Calculated properties

At the DFT-LDA level, NaTlZnS₂ (C2/m) shows a volume of 22.3 Å³ per atom.
According to DFT (PBEsol), MgZnO₂ (P-3m1) (under uniaxial strain of -0.5% in the [0001] direction) has a lowest optical phonon at the zone centre (negative if imaginary) of 83.01 cm⁻¹, a mean lattice thermal conductivity at 300 K of 6.372 W/(m K), a lattice thermal conductivity across the c axis at 300 K of 7.641 W/(m K), a lattice thermal conductivity along the c axis at 300 K of 3.836 W/(m K) and a mean lattice thermal conductivity at 300 K with a single isotope of each element of 6.496 W/(m K).
At the DFT (PBEsol) level, Rb₄KH₅ (R-3m) shows a bulk modulus of 13 GPa.
According to HSE06 hybrid DFT, CsNiH (Cmcm) (cell parameters taken from FrNiH) (remark: without LO-TO splitting) has a highest zone-center phonon of 1531 cm⁻¹.
At the PBEsol0 level, KIrS₂ (P-3m1) shows an elastic constant C33 of 121.6 GPa, an elastic constant C44 of 34.76 GPa, a Poisson's ratio (Hill average) of 0.268, a longitudinal speed of sound in a polycrystal of 4.848 km/s, a transverse speed of sound in a polycrystal of 2.731 km/s and an elastic Debye temperature of 335.0 K.
At the SevenNet-l3i5 (machine-learned potential) level, NaAgF6 (R-3) (+2% uniaxial strain along [1-100]) shows an energy relative to the unstrained cell of 0.111 meV/atom and a uniaxial stress, positive in tension of 0.140 GPa.
According to LAK, BaTeSe₂ (P4mm) ((001) in-plane biaxial strain of -2%) has a volume of 32.1 Å³ per atom.
At the rVV10 level, GaSF (R3m) (at 2 GPa) (remark: without LO-TO splitting) shows a highest zone-center phonon of 594 cm⁻¹.
According to DFT (PBEsol), BaCaCuGa (R3m) has a resistivity times mean free path, ρλ (in the basal plane) of 23.92 10⁻¹⁶ Ω m² and a resistivity times mean free path, ρλ (along c) of 26.75 10⁻¹⁶ Ω m².
At the DFT (PBEsol) level, Ag₃Au₅ (Amm2) shows a volume of 16.9 Å³ per atom.
At the MACE-MPA-0 (machine-learned potential) level, BaCrF₆ (R-3m) ((0001) in-plane biaxial strain of -1%) shows a volume of 15.0 Å³ per atom. Experimentally, unstrained BaCrF6 (R-3m) has a volume of 13.83 Å³/atom (diffraction).
At the r²SCAN+SOC level, BaCa3Se4 (P4/mmm) (at 2 GPa) shows a volume of 28.1 Å³ per atom.
At the HSE06 hybrid DFT level, HfTaIn₄ (P4/mmm) shows a lowest optical phonon at the zone centre (negative if imaginary) of 61.56 cm⁻¹.
At the HSE06 hybrid DFT level, Zn₃Cu (P6₃/mmc) shows a formation energy of -0.09 eV per atom. In experiments on Zn3Cu (phase not stated), the formation enthalpy is -33.5 kJ/mol (298 K).
At the WC level, Sc2GeSe (P63/mmc) (on the lattice of Sc2GeTe) shows a density of states within about 0.2 eV of the Fermi level of 0.207 states/eV per atom.
According to HSE06 hybrid DFT, yttrium nickelate (R-3c) (remark: doubtful: it includes the strain energy of another functional's geometry) has a formation energy of -2.22 eV per atom.
At the r²SCAN+D3(BJ) level, Hf₂SnSSe₅ (P3m1) shows an electron effective mass of 0.44 electron masses.
According to DFT-LDA, YGaF₆ (Fm-3m) has a formation energy of -3.57 eV per atom.
According to vdW-DF-cx, PbGe₂Si₅ (P3m1) has a calculated band gap of 0.00 eV.
At the DFT (PBEsol) level, Zr₃AlC (Pm-3m) shows a density of states within about 0.2 eV of the Fermi level of 0.451 states/eV per atom, a shear modulus (Hill average) of 85.42 GPa, a Young's modulus (Hill average) of 214.2 GPa, an elastic constant C11 of 297.9 GPa, an elastic constant C12 of 68.70 GPa and an elastic constant C44 of 70.07 GPa.
At the DFT (PBEsol) level, CuInGeS₄ (I-4) (cell parameters taken from CuInSiS₄) (remark: doubtful) shows a mean electronic relative permittivity of 7.928 and a long-wavelength refractive index (mean over directions) of 2.816.
According to HSE06 hybrid DFT, La₂AuAg₃ (Pmm2) (P = 1 GPa) has a lowest optical phonon at the zone centre (negative if imaginary) of 51.27 cm⁻¹.
According to DFT-LDA, Sr₃ZnO (Pm-3m) (cell parameters taken from Ca₃ZnO) has a density of states within about 0.2 eV of the Fermi level of 0.794 states/eV per atom.
At the HISS level, ZrNi₆Al (P4/mmm) shows a calculated band gap of 0.00 eV.